Calculated properties

crystal, space group, system, method, remark, magnetic moment per atom [μ_B/atom], experiment
Cu₂AlFeS₄ (copper aluminum iron sulfide), "I-4, No. 82", -, DFT (PBEsol), -, 0.54, -
NbCu2, Fd-3m, -, TM, "doubtful: a missing or small moment may come from starting with too little spin, or none", 0.00, -
GdZn2SiGe, P4/mmm, 1 + 1 superlattice, BEEF-vdW, -, 1.39, -
Fe-Ga compound Fe₂Ga, "P-3m1, No. 164", -, DFT (PBEsol), -, 1.46, -
Nb-Mo-Co-Ru compound Nb₂Mo₄Co₃Ru₃, "Pmm2, No. 25", 2 + 2 superlattice, SOGGA11, -, 0.02, -
MgMnSe₂ (magnesium manganese selenide), "P4/nmm, No. 129", 4 + 4 superlattice, MVS, not the ground state, 1.25, -
MnCdSe2, P-6m2, 2 + 2 superlattice, hybrid DFT (HSE06), not the ground state, 1.25, -
Mn-Ni-Al compound MnNiAl₂, "P4/mmm, No. 123", -, DFT (PBEsol), -, 0.52, "Ni0.5Mn0.5Al (alloy, Pm-3m): saturation moment per atom 0.385 μB (4 K, vibrating sample magnetometry)"